DFT results

HSE06@PBE gives the S_O defect (site 3 of 3) in HfSn3O8 (space group C2/m, monoclinic) (site fraction 1/16) a theoretical largest energy gap near the Fermi level of 3.568 eV and a theoretical E_LUMO − E_HOMO of 3.568 eV.
r²SCAN gives Sb substituting for Ge in CdGeO3 (space group R-3c) (1 in 8) a theoretical largest energy gap near the Fermi level of 1.372 eV and a theoretical E_LUMO − E_HOMO of 0.000 eV.
PBE0 gives zinc-blende indium monoantimonide (remark: doubtful: the run may have ended in a false, metastable or unconverged electronic or spin state) a theoretical largest energy gap near the Fermi level of 0.766 eV and a theoretical E_LUMO − E_HOMO of 0.766 eV. As measured, it has a band gap of 0.17 eV (sphalerite, 300 K, direct).
r²SCAN predicts that the neutral N_i defect in ordered Ge1.5Si1.5N4 (space group P-6, hexagonal) (28 atoms per supercell) has a theoretical largest energy gap near the Fermi level of 1.813 eV and a theoretical E_LUMO − E_HOMO of 1.396 eV.
rSCAN predicts that Al2B3N5 (space group R3m) has a theoretical largest energy gap near the Fermi level of 3.239 eV and a theoretical E_LUMO − E_HOMO of 3.239 eV.
HSE06@PBE gives AlH3 (aluminium hydride) (space group Fd-3m, cubic) a theoretical largest energy gap near the Fermi level of 4.142 eV and a theoretical E_LUMO − E_HOMO of 4.142 eV. Measurements on AlH3 (R-3c) find an optical gap of 3.72 eV (powder, UV-vis diffuse reflectance absorption edge).
r2SCANh predicts that ordered Al1.5Ga0.5O3 (space group Cm, monoclinic) has a theoretical largest energy gap near the Fermi level of 5.615 eV and a theoretical E_LUMO − E_HOMO of 5.615 eV. In the lab, Al1.5Ga0.5O3 (alloy, R-3c) shows a band gap of 7.88 eV (film, XPS energy-loss onset).
HSE06@PBE predicts that BiSbSTe2 (space group P1, triclinic) has a theoretical largest energy gap near the Fermi level of 0.608 eV and a theoretical E_LUMO − E_HOMO of 0.608 eV.
PBEsol predicts that a neutral Li interstitial in RuAl2 (space group Fddd) (24-atom cell) has a theoretical largest energy gap near the Fermi level of 0.283 eV and a theoretical E_LUMO − E_HOMO of 0.000 eV. As measured, undoped RuAl2 (Fddd) has a band gap of 0.3 eV (polycrystal, 95% dense, Arrhenius fit of resistivity above 500 K).
LDA predicts that a neutral H interstitial in L-SbOF (space group Pnma) (24-atom cell) has a theoretical largest energy gap near the Fermi level of 1.972 eV and a theoretical E_LUMO − E_HOMO of 0.000 eV.
HSE06@PBE gives ordered Ga0.75Al0.25N (space group P-43m, cubic) a theoretical largest energy gap near the Fermi level of 3.652 eV and a theoretical E_LUMO − E_HOMO of 3.652 eV. In experiments on Ga0.75Al0.25N (alloy), the optical gap is 4.2 eV (film, nanostructure, 10 K, approximate absorption edge, waveguide layer in GaN quantum dot heterostructure, photoluminescence excitation).
r²SCAN gives the Ga_In defect in Y3InN4 (space group I4/mmm, tetragonal) (site fraction 1/4) a theoretical largest energy gap near the Fermi level of 1.272 eV and a theoretical E_LUMO − E_HOMO of 1.272 eV.
r²SCAN gives a neutral Li vacancy in LiC (space group Immm) (32-atom cell) a theoretical largest energy gap near the Fermi level of 3.703 eV and a theoretical E_LUMO − E_HOMO of 0.000 eV.
PBE+D3(BJ) predicts that the Te_I defect (site 1 of 2) in β-bismuth(I) iodide (space group C2/m, monoclinic) (site fraction 1/12) has a theoretical largest energy gap near the Fermi level of 0.406 eV and a theoretical E_LUMO − E_HOMO of 0.000 eV. When BiI (C2/m) is measured, the band gap is 0.14 eV (ARPES on cleaved).
r²SCAN predicts that the P_Si defect in ordered Ge0.75Si0.25 (space group C2/m, monoclinic) (site fraction 1/12) has a theoretical largest energy gap near the Fermi level of 0.534 eV and a theoretical E_LUMO − E_HOMO of 0.000 eV.
PBE predicts that HfSeS (space group P3m1, trigonal) has a theoretical largest energy gap near the Fermi level of 0.826 eV and a theoretical E_LUMO − E_HOMO of 0.826 eV.